Formula, Space group, System, Theory, Remark, Result, experiment
(100)-oriented Y2Si3N4O3 melilite surface, -, 3.8-Å-thick slab, PBEsol, -, conduction band minimum below the vacuum level 2.45 eV, -
CdHgZr2S6, R32, -, SCAN, doubtful: the cell and its end members may not have kept one structure, alloy formation enthalpy from the R-3c parent compounds HgZrS3 and CdZrS3 0.210 meV atom⁻¹, -
Ga4AlIn3O12, R3, -, PBEsol, doubtful: it includes the strain energy of another functional's geometry, formation energy per atom -1.95 eV/atom, -
TaSnTe4, P2/m, "two-dimensional crystal, 1L nanosheet", PET-OMAD-S (machine-learned potential), doubtful: it includes the strain energy of another functional's geometry, formation energy per atom -0.17 eV/atom, -
(100)-oriented Ag2Cd surface, Immm, 9.1-Å-thick slab, PBEsol, doubtful: it includes the strain energy of another functional's geometry, surface energy σ 1.04 J m⁻², -
LuBiV2O8, I-4, -, PBE, -, harmonic mean of the directional hole effective masses 1.371 m0; alloy formation enthalpy from the I41/a parent compounds LuVO4 and BiVO4 10.00 meV atom⁻¹, -
VAsBr, P3m1, "two-dimensional crystal, 2-layer slab", PBE+D3(BJ), doubtful, electron work function 3.79 eV, -
wurtzite ZnTe, P63mc, "(10-10) surface, 14.8 Å film", PBEsol, -, conduction band minimum below the vacuum level 3.55 eV, ZnTe (F-43m): electron affinity = 3.53 eV
BiSbTe3, P2/m, "sheet, 1 layer", LDA, doubtful: it includes the strain energy of another functional's geometry, cleavage energy 0.26 J m⁻², -
MgCd2ZnO4, Pm, "neutral zinc-on-cadmium antisite (site 1 of 2), 32-atom supercell", HSE06@PBE, -, calculated max. energy gap near E_F 2.048 eV; calculated E_LUMO − E_HOMO 2.048 eV, -
(100)-oriented In5As2Sb3 surface, I-4m2, 4.6-Å-thick slab, PBE, -, surface energy σ 0.31 J m⁻², -
(0001)-oriented hexagonal close-packed Rh surface, -, 19.5-Å-thick slab, LDA, doubtful: it includes the strain energy of another functional's geometry, surface energy σ 2.58 J m⁻², -